Calculated properties

FeCoS2 (space group P-4m2) | r²SCAN+rVV10 | lowest ω_opt(Γ) (< 0 if imaginary) 239.4 cm^-1
monoclinic Sn₃SSe₂ (space group #12) | r2SCAN | V/N 26.3 Å³ per atom
tetragonal HfFeGa₅ (space group #123), -3.6% uniaxial strain along [100] | PET-OMAD-S (machine-learned potential) | lowest ω_opt(Γ) (< 0 if imaginary) 86.11 cm^-1
monoclinic GaIn₄As₅ (space group #8) | r2SCAN | lowest ω_opt(Γ) (< 0 if imaginary) 50.68 cm^-1
trigonal ZrSnSeTe₃ (space group #156) | rVV10 | elastic constant C33 34.13 GPa | elastic constant C44 1.22 GPa | Voigt-Reuss-Hill Poisson ratio ν_VRH 0.426
Cd4SeS2Te (space group Pm) | Stillinger-Weber (force field) | V/N 27.6 Å³ per atom
rhombohedral GaSb₆P₂As₅ (space group #160) | r2SCAN | lowest ω_opt(Γ) (< 0 if imaginary) 30.31 cm^-1
LaYSbO2 (space group I4mm) | PBEsol (remark: without LO-TO splitting) | highest-frequency Γ mode without LO–TO splitting 492 cm^-1
L12 CrPd3 (space group Pm-3m), +2.25% shear strain between [110] and [001] | BLYP (remark: not the ground state) | magnetic moment 0.77 Bohr magnetons per atom
tetragonal Ca₄PbTe₅ (space group #139) | PBEsol | elastic constant C13 12.48 GPa | elastic constant C33 99.01 GPa | elastic constant C44 16.17 GPa | Voigt-Reuss-Hill Poisson ratio ν_VRH 0.251 | aggregate compressional wave velocity V_P 3.768 km/s | aggregate shear-wave velocity V_S 2.174 km/s
epsilon-indium monoselenide (space group #187) | r²SCAN+D3(BJ) | lowest ω_opt(Γ) (< 0 if imaginary) 17.30 cm^-1 | lattice thermal conductivity (κ_xx + κ_yy + κ_zz)/3 at 300 K 7.874 W/m-K | κ_L perpendicular to c at 300 K 11.22 W/m-K | c-axis lattice thermal conductivity at 300 K 1.183 W/m-K | isotopically pure lattice thermal conductivity κ_pure at 300 K, averaged over x, y and z 8.040 W/m-K; vs experimental value: InSe (R3m): thermal conductivity = 0.76 W/(m K) (along c, 295 K, time-domain thermoreflectance), thermal conductivity = 8.5 W/(m K) (in the basal plane, 295 K, beam-offset time-domain thermoreflectance); InSe (γ, R3m): thermal conductivity = 1.74 W/(m K) (along c)
rhombohedral Cu₂TeBr₆ (space group #148), +1.2% uniaxial strain along [1-100] | M05 | calculated band gap E_g 3.53 eV
NOClF4 (space group I4cm) | HSE06+D3 | calculated band gap E_g 3.65 eV
orthorhombic AsPO₄ (space group #63) | HSE06 | V/N 13.8 Å³ per atom; vs experimental value: AsPO4 (Pnma): volume = 12.71 Å³/atom (diffraction)
pyrite-type PtSb2 (space group Pa-3) | r2SCAN | V/N 22.9 Å³ per atom; vs experimental value: volume = 22.28 Å³/atom (diffraction)
tetragonal Sc₄MgAg (space group #123) | r²SCAN-L (remark: doubtful: it includes the strain energy of another functional's geometry) | enthalpy of formation -0.06 eV per atom